Simulation summary

ScNbSn$_4$ [F222, #22], +3% (010) biaxial strain
functional: GGA-PBEsol
calculated band gap: 0.00 eV

IrCo$_2$ [P$\bar{3}$m1, #164], -2.4% uniaxial strain parallel to [0001]
functional: DFT-LDA
remark: not the ground state
calculated band gap: 0.00 eV

ordered Hf$_{0.25}$Ti$_{0.75}$Si$_2$ [Amm2, #38], -1% (100) biaxial strain
functional: GGA-PBE
calculated band gap: 0.00 eV

GeSi2O6 [C222]
functional: HSE06@PBE
calculated band gap: 6.68 eV

ordered Al$_{0.5}$In$_{0.5}$Cu [P2/m, #10]
functional: AM05
calculated band gap: 0.00 eV

ordered Rb$_{0.5}$Li$_{0.5}$Au [P4/mmm, #123]
functional: GGA-PBEsol
calculated band gap: 0.00 eV

MoO$_3$, two-dimensional crystal, ε$_{biax}$ = -1.6% in plane
functional: TPSS
calculated band gap: 1.69 eV

SiGe [I-4m2], +2% uniaxial strain along [110]
functional: GFN1-xTB (tight binding)
calculated band gap: 0.21 eV
expt.: Si0.5Ge0.5 (alloy, amorphous): optical gap = 1.45 eV (film, hydrogenated a-Si,Ge:H, about 50 at.% Ge, glow discharge, Tauc plot)

TiCrAlC [P3m1, #156], +1.5% uniaxial strain parallel to [0001]
functional: GGA-PBEsol
calculated band gap: 0.00 eV

rhodochrosite (MnCO3) [R-3c]
functional: GGA-PBE
calculated band gap: 2.41 eV

AlBN2 [R3m], +0.5% uniaxial strain along [0001]
functional: HSE06@PBE
calculated band gap: 4.43 eV

CeYCo4Si4 [C2/m], +2% biaxial strain in the (001) plane, other dimensions held
functional: DFT-LDA
calculated band gap: 0.00 eV

K$_2$HCl [P4/mbm, #127]
functional: WC
calculated band gap: 3.27 eV

Si5C4Ge [Cm], +6.75% shear strain between [100] and [010]
functional: DFT-LDA
calculated band gap: 0.00 eV

Rb2MnF6 [Fm-3m], -1.6% biaxial strain in the (111) plane
functional: GGA-PBEsol
calculated band gap: 2.56 eV

TaZrTi2Si4 [Pmmm]
functional: GGA-PBEsol
calculated band gap: 0.00 eV

SnO [Pmn2$_1$, #31]
functional: r2SCAN+rVV10
calculated band gap: 1.66 eV
expt.: SnO (P4/nmm): band gap = 0.7 eV (indirect, approximate)

cubic perovskite BiAlO$_3$, initialized in Pm-3m symmetry
functional: WC
calculated band gap: 1.54 eV

Ruddlesden-Popper Sr$_2$TiO$_4$ [I4/mmm, #139], at 5 GPa
functional: GGA-PBE
calculated band gap: 2.05 eV
expt.: Sr2TiO4 (I4/mmm) at ambient pressure: band gap = 3.52 eV (powder, 295 K, diffuse reflectance)

Al4PAsSb2 [Cm], on the lattice of Ga4PAsSb2
functional: GGA-PBEsol
calculated band gap: 0.77 eV

Cs$_2$RbBiF$_6$ [Fm$\bar{3}$m, #225]
functional: r2SCAN meta-GGA
calculated band gap: 5.27 eV

SnSe$_2$, two-dimensional crystal
functional: r2SCAN meta-GGA
calculated band gap: 1.06 eV

Ti3Nb2Cr3N8 [Pm], +2.4% biaxial strain in the (010) plane
functional: GGA-PBEsol
calculated band gap: 0.00 eV

cubic PbZrO3 [Pm-3m]
functional: GLLB-SC
calculated band gap: 4.66 eV